DFT results

crystal  symmetry  system  theory  remark  result  experiment
ordered ZnS₀.₇₅Se₀.₂₅  P3m1, no. 156  -  r2SCAN  -  heat of formation -0.95 eV atom⁻¹  -
Sr₂MnFeO₆  Fm3̄m, no. 225  at 5 GPa  SevenNet-l3i5 (machine-learned potential)  -  volume 11.6 Å³ per atom  -
GaBNAs  P6̄m2, no. 187  -  r2SCAN+D3(BJ)  -  reciprocal of the direction-averaged inverse hole effective mass 0.191 m_0  -
ordered Sn₀.₁₂₅Si₀.₈₇₅C  Pm, no. 6  +1.5% biaxial strain in the (001) plane  PBEsol  doubtful: the result may have an error that comes from the set-up or the analysis  electron band mass 0.34 m_0  -
BiBr3  P6322  -4.5% biaxial strain in the (0001) plane, other dimensions held  rev-vdW-DF2  -  reciprocal of the direction-averaged inverse hole effective mass 3.816 m_0; elastic strain energy 29.80 meV atom⁻¹; average in-plane stress (tensile positive) -3.627 GPa  -
ilmenite-type MgGeO₃  R3̄, no. 148  on the lattice of MgTiO3  rigid-ion Morse (force field)  -  elastic tensor component C44 42.73 GPa; Poisson's ratio ν_H in the Hill approximation 0.278; longitudinal acoustic velocity (polycrystalline average) 7.044 km/s; transverse acoustic velocity v_T in polycrystalline form 3.903 km/s; Debye temperature derived from elastic moduli 589.9 K  unstrained MgGeO3 (ilmenite structure, R-3): longitudinal speed of sound = 7.97 km/s (polycrystal), transverse speed of sound = 4.21 km/s (polycrystal)
LiCrTe2  P-3m1  -  rSCAN  -  largest atomic spin magnetic moment 3.268 Bohr magnetons  ordered moment = 2.36 μB (for Cr, 4 K, neutron powder diffraction)
HgMg3S2Se2  P3m1  -2% biaxial strain in the (11-20) plane  PBEsol  -  volume 24.6 Å³ per atom  -
AgInTe₂  R3m, no. 160  -  PBE+D3  -  mean density of states in a window of roughly ±0.2 eV centred on E_F 0.178 states/eV per atom; mean Fermi speed 3.509 10⁵ m/s  -
IrRh₂Al₃  Cmmm, no. 65  -  r2SCAN  -  mean density of states in a window of roughly ±0.2 eV centred on E_F 0.271 states/eV per atom  -
SrCaTe2  P4/mmm  -  r2SCAN  -  computed VBM–CBM gap 2.07 eV  -
SiGe  R-3m  +2% uniaxial strain along [11-20]  GFN1-xTB (tight binding)  -  frequency of the lowest Γ-point optical mode (negative values denote imaginary frequencies) 69.19 cm^-1  -
ordered MoS₀.₅Se₁.₅  P6̄m2, no. 187  -1.5% biaxial strain in the (0001) plane  GFN1-xTB (tight binding)  doubtful: it relaxed to a cell whose proportions differ from the given one's by over 8%  volume 19.1 Å³ per atom  -
Mg₂CdZnO₄  P3m1, no. 156  at 1.5 GPa  GW (G₀W₀@PBEsol)  -  computed VBM–CBM gap 2.18 eV  -
α-Zr  P63/mmc  -  PBEsol  -  resistivity–mean free path product in the basal plane 14.97 10⁻¹⁶ Ω m²; ρλ along the c-axis 9.709 10⁻¹⁶ Ω m²  -
Mo₁₂Pt₂AgAl  P2/m, no. 10  -  SCAN  -  mean density of states in a window of roughly ±0.4 eV centred on E_F 0.766 states/eV per atom  -
3R-MoSSe  R3m, no. 160  +2% uniaxial strain along [11-20], other dimensions held  GFN1-xTB (tight binding)  doubtful  electron band mass 0.88 m_0  -
Ba₂CoSe₂O₆Cl₂  Pnnm, no. 58  -1.5% uniaxial strain along [010]  PBEsol  doubtful  reciprocal of the direction-averaged inverse hole effective mass 6.351 m_0  -
W₃MoS₂Se₆  P3m1, no. 156  -  PBE+D3(BJ)  -  volume 19.2 Å³ per atom  -
FeMnNi  Fmm2, no. 42  -1% uniaxial strain along [100]  PBE  -  first-shell Fe bond distance (max.) 2.534 Å; mean ε_trans 0.365 %  -
TaVO₅  P2₁/m, no. 11  -1.2% biaxial strain in the (001) plane  PBEsol  -  cell parameter a 3.866 Å; unit-cell parameter b 3.679 Å; c 12.50 Å; D_calc 5.825 g cm⁻³; average nearest-neighbour interatomic distance 1.805 Å; shortest V–X distance (X in the first shell) 1.592 Å  -
BaZnO₂  P3₁21, no. 152  -  PBEsol  -  computed VBM–CBM gap 2.36 eV  -
CoRu  P6₃/mmc, no. 194  -  rSCAN  -  mean density of states in a window of roughly ±0.2 eV centred on E_F 1.198 states/eV per atom; degree of spin polarisation around E_F 2.93 %; largest atomic spin magnetic moment 1.781 Bohr magnetons  -
rutile GeO₂  -  -  MACE-MPA-0 (machine-learned potential)  without LO-TO splitting  highest optical phonon frequency at Γ 775 cm^-1  highest zone-centre phonon = 870 cm⁻¹ (rutile, single crystal, nonpolarized backscattering Raman)
Ga₅AlP₃As₃  Cm, no. 8  -  r2SCAN  -  electron band mass 0.14 m_0  -
Sn2S3Se  P2/m  -  HSE06  -  computed VBM–CBM gap 1.71 eV  -
CaMg₂Sb₂  P3̄m1, no. 164  +1.2% uniaxial strain along [1-100]  GLLB-SC  doubtful: the result may have an error that comes from the set-up or the analysis  electron band mass 0.32 m_0  -
VNbCP  P-6m2  -0.8% biaxial strain in the (10-10) plane  PBEsol  -  c 11.06 Å; D_calc 6.489 g cm⁻³; average nearest-neighbour interatomic distance 2.197 Å; shortest C–X distance (X in the first shell) 2.067 Å; first-shell C bond distance (max.) 2.198 Å; (101̄0) out-of-plane strain 0.643 %  -
Al₄TeSe₂S  P3m1, no. 156  +2.25% shear strain between [1-100] and [0001]  PBE+D3(BJ)  -  elastic strain energy 0.393 meV atom⁻¹; τ 0.215 GPa  -
In₂GaAlO₆  P6̄m2, no. 187  -  SevenNet-0+D3(BJ) (machine-learned potential)  -  elastic tensor component C44 87.93 GPa; Poisson's ratio ν_H in the Hill approximation 0.327; longitudinal acoustic velocity (polycrystalline average) 6.709 km/s; transverse acoustic velocity v_T in polycrystalline form 3.399 km/s; Debye temperature derived from elastic moduli 503.7 K  -
NiAgCu4  Pm  -  LDA  -  mean density of states in a window of roughly ±0.2 eV centred on E_F 0.383 states/eV per atom  -
SnSi₂O₆  C2, no. 5  -  PBEsol  doubtful  reciprocal of the direction-averaged inverse hole effective mass 3.123 m_0  -